{"compound": "rhombohedral LiBiO₃ (11-20)", "space_group": "R-3c", "system": "t_film = 10.8 Å", "method": "DFT-PBEsol", "conduction band minimum below the vacuum level [eV]": 7.19}
{"compound": "monoclinic HfTiO₄ (0 0 1)", "space_group": "P2/c", "system": "t_film = 5.0 Å", "method": "DFT-PBEsol", "surface formation energy [J m⁻²]": 1.19}
{"compound": "Pt3PdSi2", "space_group": "C222", "method": "DFT-PBE", "electronic DOS in a window of about ±0.4 eV centered on the Fermi energy [states/eV per atom]": 0.308}
{"compound": "rhombohedral Sb₂SeTe₂", "space_group": "R3m", "system": "2D slab, 1L", "method": "hybrid DFT (HSE06)", "calculated bandgap energy [eV]": 1.14, "observed": "bulk Sb2SeTe2 (alloy, R-3m): band gap = 0.24 eV (300 K, infrared transmission)"}